At the r2SCAN level, TiSi3O8 (P3m1) (+4.5% (10-10) biaxial strain) shows a unit-cell edge length c of 9.359 angstrom, a crystallographic density D_x of 1.858 g/cm³, a mean distance to the closest neighbouring atom of 1.643 angstrom, a d_min(Ti–first shell) of 1.771 angstrom, a distance from titanium to the furthest atom in its first coordination sphere of 1.890 angstrom and an out-of-plane strain normal to (10-10) of -4.602 %.

At the r2SCAN level, SnSi5 (P21/m) (-2% biaxial strain in the (001) plane) shows a distance from silicon to the furthest atom in its first coordination sphere of 2.583 angstrom and an out-of-plane strain normal to (001) of 1.090 %.

At the PBE0 level, beta-SiC shows a theoretical direct gap E_g,dir of 6.539 eV. Experimentally, it has a smallest direct gap of 6.0 eV (cubic, 300 K).

According to PBE+D3(BJ), VHfTaSe6 (P3m1) (+3% (0001) biaxial strain) has a density of states within about 0.2 eV of the Fermi energy of 0.478 states/eV per atom, an electron spin polarization in an energy window around E_F of 41.69 %, a largest local spin magnetic moment μ_spin of 1.282 μ_B, an elastic strain energy of 15.25 meV atom⁻¹ and a mean biaxial stress (tension positive) of 3.720 GPa.

According to PW91+SOC, cubic PbHfO3 has a theoretical bandgap of 2.22 eV. As measured, PbHfO3 (perovskite, Pbam) has a band gap of 3.4 eV (optical measurement).

At the LDA level, cubic AlP (remark: without LO-TO splitting) shows a highest-frequency Γ mode without LO–TO splitting of 439 cm^-1. Experiment gives it a zone-centre TO phonon of 13.2 THz.

According to HSE06@PBE, MgTe (P6_3mc) ([11-20] axis strained uniaxially by +2%) has a theoretical direct gap E_g,dir of 3.183 eV. In experiments on unstrained MgTe (zincblende, F-43m), the band gap is 3.4 eV (direct, low temperature).

At the PBE level, an isolated sheet of Sb2S3 (biaxial in-plane strain ε = -1%) shows an electron affinity χ of 4.68 eV.

According to PBEsol, TaNbO4 (Cmmm) has an enthalpy of formation of -2.67 eV per atom.

According to SevenNet-l3i5+D3(BJ) (machine-learned potential), InGaTe2 (P-6m2) has an elastic modulus C44 of 6.86 GPa and a Poisson's ratio (Hill) of 0.325.

At the PBE level, Cs2Ba3Sr3 (R3m) ([0001] axis strained uniaxially by -1%) shows a cell volume per atom of 66.5 Å^3/atom.

According to HSE06@PBE, Sb2Se2Te (R-3m) ([1-100] axis strained uniaxially by -1.5%) has a theoretical bandgap of 0.43 eV.

At the r2SCAN+rVV10 level, Sn6S3SeTe2 (C2/m) shows a theoretical bandgap of 0.00 eV.

According to PBE, Co8Si3Ge (Pm) (spins ferromagnetic) has a cell parameter a of 4.929 angstrom, a b-axis lattice constant of 3.737 angstrom, a unit-cell edge length c of 7.085 angstrom, a crystallographic density D_x of 7.996 g/cm³, a mean distance to the closest neighbouring atom of 2.318 angstrom and a lattice parameter β (conventional cell) of 90.17 deg.

According to LDA, NbW2MoS8 (P-6m2) (remark: doubtful: it includes the strain energy of another functional's geometry) has an enthalpy of formation of -1.15 eV per atom.

According to r2SCAN, HfWO5 (Pm) ([001] axis strained uniaxially by -1.2%) has a cell volume per atom of 13.5 Å^3/atom.

At the r2SCAN level, HFeO2 (P-1) shows a magnetic moment per atom of 0.00 μB per atom.

At the PBEsol level, Te2GeO6 (P2_1/c) ([001] axis strained uniaxially by +2%) shows a theoretical bandgap of 3.64 eV.

According to PBEsol, SrSnZr2O6 (P4/mmm) (at 4 GPa) has a cell volume per atom of 13.8 Å^3/atom.

At the LDA level, W3MoSe6Te2 (P3m1) (+1.5% (0001) biaxial strain) shows a harmonic mean of the directional hole effective masses of 0.740 m_e.

At the WC level, PtCu6 (R-3m) (at 10 gigapascals) shows a density of states within about 0.2 eV of the Fermi energy of 0.308 states/eV per atom.

At the PET-OMAD-S (machine-learned potential) level, Li2Sn (Fm-3m) shows a cell volume per atom of 22.6 Å^3/atom.

At the PBE+D3(BJ) level, Sn3PtTe8 (C2/m) shows a density of states within about 0.4 eV of the Fermi energy of 0.483 states/eV per atom.

At the HSE06@PBE level, an isolated sheet of GeBiSbSe4 shows a theoretical bandgap of 1.17 eV.